Crystal & Symmetry & Case & Theory & Remark & Result & experiment \\
\hline
cerium tin lead oxide Ce$_{2}$SnPbO$_{6}$ & R3 & ε$_{biax}$ = +3% in the (0001) plane & HSE06 & - & calculated smallest direct gap 2.729 eV & - \\
manganese cobalt gallium germanide Mn$_{3}$Co$_{6}$Ga$_{2}$Ge & P$\bar{3}$m1 & - & MACE-MPA-0 (machine-learned potential) & - & volume 12 Å^3/atom & - \\
1T-nickel ditelluride & - & - & rev-vdW-DF2 & - & in-plane ρ$_{0}$ × λ (⊥ c) 12.30 10⁻¹⁶ Ω m²; (ρλ)_c 12.61 10⁻¹⁶ Ω m² & - \\
boron nitride & F$\bar{4}$3m & ε$_{biax}$ = +1% in the (001) plane & PBE & - & E(ε) − E(0) 3.112 meV atom⁻¹; average in-plane normal stress (+ tensile, − compressive) 8.438 GPa & - \\
rubidium lithium tantalum oxide RbLiTa$_{2}$O$_{6}$ & R32 & under 10 GPa & PBE & - & calculated VBM–CBM gap 2.6 eV & - \\
gallium aluminum nitride GaAlN$_{2}$ & P3m1 & ε$_{biax}$ = -1% in the (0001) plane & HSE06@PBE & - & calculated smallest direct gap 4.140 eV & - \\
zirconium titanium silicide ZrTiSi$_{4}$ & F222 & - & vdW-DF2 & - & DOS within ~0.2 eV of E$_{F}$ 0.394 states/eV per atom & - \\
MnFe2 & C2/m & -1.6% biaxial strain in the (010) plane & MACE-MPA-0 (machine-learned potential) & - & volume 10 Å^3/atom & - \\
low quartz (silica) & - & under 20 GPa & HSE06@PBE & - & calculated smallest direct gap 8.627 eV & SiO2 (P42/mnm) at ambient pressure: optical gap 8.75 eV (single crystal, 290 K, optical absorption threshold) \\
lead cadmium selenide PbCdSe$_{2}$ & P4mm & - & rev-vdW-DF2 & - & DOS within ~0.2 eV of E$_{F}$ 0.173 states/eV per atom; mean carrier speed at the Fermi energy 5.378 10⁵ m/s & - \\
indium gallium aluminum antimonide InGa$_{2}$Al$_{3}$Sb$_{6}$ & P31m & -3.6% strain applied along the [0001] axis & PBE & doubtful: the gap is so narrow that the bands may be inverted & hole conductivity effective mass (directional harmonic mean) 0.352 m_0 & - \\
KBe$_{2}$BO$_{3}$F$_{2}$ & R32 & - & PBEsol & - & static k value 6 & - \\
bismuth aluminum oxide BiAlO$_{3}$ & P3m1 & - & SevenNet-0+D3(BJ) (machine-learned potential) & - & volume 13 Å^3/atom & - \\
tantalum tungsten nitride TaW$_{2}$N$_{3}$ & P$\bar{6}$2c & - & MACE-MPA-0 (machine-learned potential) & - & softest optical mode frequency at q = 0 (negative if unstable) 102.2 cm⁻¹ & - \\
Au & Fm-3m & - & PW91 & - & volume 18 Å^3/atom & volume 16.88 Å³/atom (293 K, diffraction) \\
K$_{3}$Re$_{2}$OBr$_{10}$ & I4/mmm & -2% strain applied along the [001] axis & PBE & - & highest spin moment of any atom 0.975 Bohr magnetons & - \\
lead tin sulfide PbSnS$_{2}$ & P4/mmm & in the PbSnSe$_{2}$ lattice & LDA & doubtful & shear modulus (VRH average) 30.63 GPa; VRH Young's modulus 73.74 GPa; elastic stiffness coefficient c$_{11}$ 79.94 GPa; elastic stiffness coefficient c$_{12}$ 32.87 GPa; elastic stiffness coefficient c$_{13}$ 11.26 GPa; elastic stiffness coefficient c$_{33}$ 102.8 GPa & - \\
scandium lanthanum oxide ScLaO$_{3}$ & C2/c & - & PBEsol & - & ⟨d⟩ from the La site to its 4 NNs 2.431 angstrom & - \\
AlBN2 & Cm & +4.5% uniaxial strain along [010], other dimensions held & PBEsol & - & avg. NN distance r$_{NN}$ 1.606 angstrom; shortest center-to-vertex distance in the Al coordination polyhedron 1.873 angstrom; longest center-to-vertex distance in the Al coordination polyhedron 2.186 angstrom & - \\
gallium yttrium nitride GaY$_{3}$N$_{4}$ & P$\bar{4}$3m & - & r²SCAN & - & shear modulus (VRH average) 33.72 GPa; VRH Young's modulus 92.89 GPa; elastic stiffness coefficient c$_{11}$ 151.0 GPa; elastic stiffness coefficient c$_{12}$ 114.0 GPa; elastic stiffness coefficient c$_{44}$ 50.42 GPa & - \\
strontium cobalt zirconium oxide SrCo$_{2}$ZrO$_{6}$ & P4/mmm & - & SevenNet-0 (machine-learned potential) & - & volume 11 Å^3/atom & - \\
GaB$_{3}$N$_{2}$As$_{2}$ & Imm2 & - & r2SCAN+D3(BJ) & doubtful & hole conductivity effective mass (directional harmonic mean) 0.360 m_0 & - \\
tin germanide Sn$_{5}$Ge$_{3}$ & Cm & +1% strain applied along the [010] axis & r²SCAN & - & calculated VBM–CBM gap 0.0 eV & - \\
SiGe & Pmma & -0.8% strain applied along the [001] axis & PET-MAD-S 1.6 (machine-learned potential) & - & softest optical mode frequency at q = 0 (negative if unstable) 109.8 cm⁻¹ & - \\